Compound & Symmetry & System & Theory & Remark & Result & experiment \\
\hline
AgPtCuAl5 & P4mm & - & rSCAN & - & density of states within about 0.2 eV of the Fermi level 0.276 states/eV per atom & - \\
orthorhombic OsSbP & #31 & - & SevenNet-l3i5 (machine-learned potential) & - & lowest optical phonon at the zone centre (negative if imaginary) 77.30 cm⁻¹ & - \\
MoNbV2C3 & R3m & - & MACE-MPA-0 (machine-learned potential) & - & elastic constant C44 89.76 GPa; Poisson's ratio (Hill average) 0.331; longitudinal speed of sound in a polycrystal 7.843 km/s; transverse speed of sound in a polycrystal 3.939 km/s; elastic Debye temperature 592.5 K & - \\
scheelite yttrium niobate & - & - & DFT (r2SCAN) & - & calculated smallest direct gap 4.498 eV & YNbO4 (C2/c): band gap 4.4 eV (transmittance) \\
orthorhombic ordered In₀.₅Ga₀.₅Sb₀.₅As₀.₅ & #25 & - & DFT (r2SCAN) & - & density 5.524 g/cm³; mean distance to the nearest neighbour 2.609 Å; lattice constant a 4.315 Å; lattice constant b 4.328 Å; lattice constant c 18.41 Å; mean distance from the Sb site to its 4 nearest neighbours 2.716 Å & - \\
tetragonal NiMn₄Ta₅ & #123 & - & DFT (r2SCAN) & - & elastic constant C33 382.0 GPa; elastic constant C44 89.76 GPa; Poisson's ratio (Hill average) 0.319; longitudinal speed of sound in a polycrystal 5.250 km/s; transverse speed of sound in a polycrystal 2.706 km/s; elastic Debye temperature 373.0 K & - \\
rock-salt ZnS & Fm-3m & -2.4% biaxial strain in the (001) plane & BEEF-vdW & - & reflectance at 589 nm 30.90 %; refractive index at 589 nm 3.503; extinction coefficient at 589 nm 0.030; refractive index at 193 nm 1.591; extinction coefficient at 193 nm 2.274 & unstrained ZnS (cubic, F-43m): refractive index 2.35 (at 633 nm, bulk, mean index) \\
tetragonal ordered SrAu₅Al₀.₅Ga₀.₅ & #115 & - & SevenNet-0 (machine-learned potential) & - & volume 20 Å³ per atom & - \\
orthorhombic Sn₄CoRuCa₂ & #38 & - & MACE-MPA-0 (machine-learned potential) & - & bulk modulus 66 GPa & - \\
tetragonal CdNa₂SiS₄ & #121 & - & DFT-PBEsol & - & mean electron effective mass 0.26 electron masses & - \\
trigonal PbSr₅S₆ & #162 & - & r2SCAN0 & - & calculated band gap 4.1 eV & - \\
monoclinic ZrSe₃ (zirconium triselenide) & #11 & +3% equibiaxial strain in (001) & DFT (LDA) & - & volume 23 Å³ per atom & unstrained ZrSe3 (P21/m): volume 23.74 Å³/atom (diffraction) \\
rhombohedral LuRbO₂ & #166 & keeping the RbScO₂ lattice & DFT-PBEsol & - & calculated smallest direct gap 3.371 eV & - \\
Ge2H2Cl4 & P21/c & on the lattice of Si2H2Cl4 & rVV10 & - & calculated band gap 3.6 eV & - \\
Au4TeSeS6 & P1 & on the lattice of Ag4TeSeS6 & hybrid DFT (HSE06) & - & calculated smallest direct gap 1.839 eV; median energy of the optical transitions 4.750 eV & - \\
hexagonal CrV₂P₆ & #191 & - & MACE-MPA-0 (machine-learned potential) & doubtful: it relaxed to a cell whose proportions differ from the given one's by over 8% & lowest optical phonon at the zone centre (negative if imaginary) -208.7 cm⁻¹ & - \\
Al6Se5S & P3m1 & at 2 GPa & rev-vdW-DF2 & - & hole mass (harmonic mean over directions) 0.369 m_e & - \\
C32H34N2O2Te2 & P-1 & - & r2SCANh & - & calculated smallest direct gap 1.334 eV & - \\
monoclinic ordered In₀.₆₂₅Al₀.₁₂₅Ga₀.₂₅P₀.₁₂₅As₀.₈₇₅ & #6 & -1.5% equibiaxial strain in (100) & evGW@r2SCAN & - & calculated band gap 0.9 eV & - \\
V6RuCo & Pm-3 & - & vdW-DF-C09 & - & calculated band gap 0.0 eV & - \\
monoclinic C₁₀H₄F₃NO₂S & #14 & - & HSE06+D3(BJ) & without LO-TO splitting & highest zone-center phonon frequency 3287 cm⁻¹ & - \\
orthorhombic Ni₂IrCoSi₄ & #25 & - & PET-OMat-S (machine-learned potential) & - & formation energy -0.5 eV per atom & - \\
monoclinic Ti₃S₃SeTe₂ & #8 & - & r2SCAN+D3(BJ) & - & volume 23 Å³ per atom & - \\
hexagonal SnS (tin(II) sulfide) & #187 & - & DFT-PBEsol & - & elastic Debye temperature 198.8 K & SnS (orthorhombic, Pnma): Debye temperature 270 K (80 K) \\
Sc4CoRu3C8 & I-42m & at 1.5 GPa & hybrid DFT (HSE06) & - & density of states within about 0.4 eV of the Fermi level 0.329 states/eV per atom & - \\
TiRuIr2Si5 & P3m1 & - & MS2 & - & calculated band gap 0.0 eV & - \\
triclinic Sc₂SnSe₂Te₂ & #1 & - & DFT (r2SCAN) & doubtful: the gap is so narrow that the bands may be inverted & mean electron effective mass 0.79 electron masses & - \\
double perovskite MoTiSr₂O₆ & #225 & - & DFT (r2SCAN) & - & density of states within about 0.2 eV of the Fermi level 0.332 states/eV per atom; shear modulus (Hill average) 105.8 GPa; Young's modulus (Hill average) 268.4 GPa; elastic constant C11 362.1 GPa; elastic constant C12 108.8 GPa; elastic constant C44 93.81 GPa & - \\
tetragonal Pd₂Pt₅Cd & #139 & - & SOGGA11 & - & density of states within about 0.2 eV of the Fermi level 1.214 states/eV per atom & - \\
CO2 & Pbcn & - & RPA@r2SCAN & - & formation energy -1.4 eV per atom & - \\
tetragonal B₇NAs₆ & #119 & - & DFT (r2SCAN) & - & density 5.109 g/cm³; mean distance to the nearest neighbour 2.000 Å; lattice constant a 3.290 Å; lattice constant c 32.38 Å; mean distance from the As site to its 4 nearest neighbours 2.042 Å & - \\
tetragonal Sr₂Ca₂AsBiO & #107 & +1.5% equibiaxial strain in (110) & PET-OMat-S+D3(BJ) (machine-learned potential) & - & volume 27 Å³ per atom & - \\